Crystal; Symmetry; Case; Method; Remark; Maximum zone-center phonon frequency (no LO-TO splitting) [cm-1]; experiment
GeSe (germanium monoselenide); -; sheet, -1.5% biaxial strain in its plane; DFT-PBE; without LO-TO splitting; 222; -
ordered AlAs0.5Sb0.5; R3m, rhombohedral; -; DFT-PBE; without LO-TO splitting; 346; -
ordered Sn0.5Ge0.5S0.5Te0.5; R3m, rhombohedral; -3.6% biaxial strain in the (0001) plane, other dimensions held; CHGNet 0.3.0 (machine-learned potential); without LO-TO splitting; 155; -
zincblende gallium(III) nitride; F-43m, cubic; -; DFT (r2SCAN); without LO-TO splitting; 546; highest zone-centre phonon = 552 cm⁻¹
NaCl-type tin monophosphide; -; -4.5% uniaxial strain along [001]; PBE+D3(BJ); without LO-TO splitting; 262; -
H2NiO2; P-3m1; at 1 GPa; r2SCAN+rVV10; without LO-TO splitting; 3751; H2NiO2 (P-3m1) at ambient pressure: highest zone-centre phonon = 3634 cm⁻¹ (powder, FTIR spectroscopy)
AgIn; P4/mmm; +1.2% biaxial strain in the (001) plane; DFT (LDA); without LO-TO splitting; 129; -
rutile ferrous fluoride; P4_2/mnm, tetragonal; -; DFT-PBE; without LO-TO splitting; 460; highest zone-centre phonon = 494 cm⁻¹ (Raman)
Ni3O4 spinel; -; +3% biaxial strain in the (001) plane; DFT-PBEsol; without LO-TO splitting; 621; -
V2NdSrO5; P4/mmm, tetragonal; -; PET-OMat-S (machine-learned potential); without LO-TO splitting; 636; -
Pt2Co3Fe5; R-3m, rhombohedral; -; EAM (force field); without LO-TO splitting; 294; -
anti-CdCl2-type cesium monoxide; R-3m, rhombohedral; -2.25% biaxial strain in the (0001) plane; PET-MAD-S 1.6 (machine-learned potential); "doubtful: it relaxed to a cell whose proportions differ from the given one's by over 8%; without LO-TO splitting"; 283; -
AuBO2; R-3m, rhombohedral; -; MACE-MPA-0 (machine-learned potential); without LO-TO splitting; 654; -
CuAlNBr; I212121; -; PET-MAD-S 1.6 (machine-learned potential); without LO-TO splitting; 832; -
InGaSb2; P3m1; +3% shear strain between [11-20] and [1-100]; DFT-PBEsol; without LO-TO splitting; 204; -
TaScGeO; P-6m2, hexagonal; -; MACE-MPA-0 (machine-learned potential); without LO-TO splitting; 424; -
AlSc2InN4; P4/mmm; -; SevenNet-0 (machine-learned potential); without LO-TO splitting; 537; -
ZrZn2Al; P4/mmm; -; DFT-PBEsol; without LO-TO splitting; 323; -
AlGaInSb3; Pmm2, orthorhombic; -; PET-OMat-S (machine-learned potential); without LO-TO splitting; 317; -
MoNbCo6; P4/mmm; -; PET-OMat-S (machine-learned potential); without LO-TO splitting; 246; -
InP (indium(III) phosphide); -; -; DFT (r2SCAN); without LO-TO splitting; 296; highest zone-centre phonon = 308.2 cm⁻¹ (zincblende, 4.2 K, quoted from earlier work)
OsHf; Pm-3m, cubic; -; DFT-PBEsol; without LO-TO splitting; 158; -
YSc4N5; Immm, orthorhombic; -; DFT-PBEsol; without LO-TO splitting; 632; -
PbCl2; -; sheet, +4.5% biaxial strain in its plane; DFT-PBE; without LO-TO splitting; 155; -
Ti2PbSrO6; Pmm2, orthorhombic; +1.5% shear strain between [001] and [100]; DFT-PBEsol; without LO-TO splitting; 717; -
PbKIClBr; Pmmm, orthorhombic; -; PET-MAD-S 1.6 (machine-learned potential); without LO-TO splitting; 145; -
Zr3CN; R3c, rhombohedral; -; PET-OMat-S (machine-learned potential); without LO-TO splitting; 554; -
LaAsO4; I41/amd; at 16 GPa; DFT (LDA); without LO-TO splitting; 938; -
CdCl2 (cadmium(II) chloride); R-3m, rhombohedral; +3% shear strain between [0001] and [1-100]; PBE+D3(BJ); without LO-TO splitting; 225; -
ordered In0.5Ga0.5N; Pmc2_1, orthorhombic; -0.75% uniaxial strain along [010]; PET-MAD-S 1.6 (machine-learned potential); without LO-TO splitting; 661; -
WC-type molybdenum mononitride; P-6m2, hexagonal; -; BLYP; without LO-TO splitting; 447; -
AlGaInN3; Imm2, orthorhombic; -; DFT-PBEsol; without LO-TO splitting; 685; -